Computed values

SnGe₃Si₆ (I4̄m2) (under uniaxial strain of -1% in the [110] direction) was studied in DFT (LDA), where its strain energy E_s equals 0.746 meV/atom and its uniaxial stress (+ tensile, − compressive) equals -1.110 GPa.

CdSnO3 (P21/m) (-0.75% uniaxial strain along [010]) was studied in HSE12, where its computed electronic band gap equals 2.91 eV. When unstrained CdSnO3 (Pnma) is measured, the band gap is 3.0 eV (powder).

Within DFT (LDA), SrCaNCl (R3̄m) is found to have an E_form of -2.03 eV/atom.

WMoRh₂ (I4/mmm) was studied in LAK, where its electronic density of states near the Fermi level (within about 0.2 eV) equals 0.477 states/eV per atom and its mean carrier speed at the Fermi energy equals 7.084 10⁵ m/s.

Within PET-OMat-S (machine-learned potential), Ti₂Cu₃Ga (R3̄m) is found to have an E_form of -0.19 eV/atom.

Sr2AuAs (R-3m) was studied in DFT-r2SCAN (remark: without LO-TO splitting), where its ω_max(Γ) equals 152 1/cm.

Within DFT-r2SCAN, SrPd₂P₂ (I4/mmm) is found to have an E_form of -0.91 eV/atom.

BaRhO₆I (P312) (under +6.75% shear between [112̄0] and [0001]) was studied in r2SCAN+D3(BJ), where its static ε_r equals 10.5.

Al₃As₂Sb (P6₃mc) was studied in DFT (LDA), where its volume equals 24.7 Å3/atom.

RbBr2 (C2/m) was studied in DFT-HSE06 (remark: without LO-TO splitting), where its ω_max(Γ) equals 254 1/cm.

Within HSE12s, AuPbAs (P3m1) (remark: without LO-TO splitting) is found to have an ω_max(Γ) of 168 1/cm.

La2LiCuZn4 (Amm2) was studied in optB86b-vdW (remark: doubtful: it includes the strain energy of another functional's geometry), where its E_form equals -0.26 eV/atom.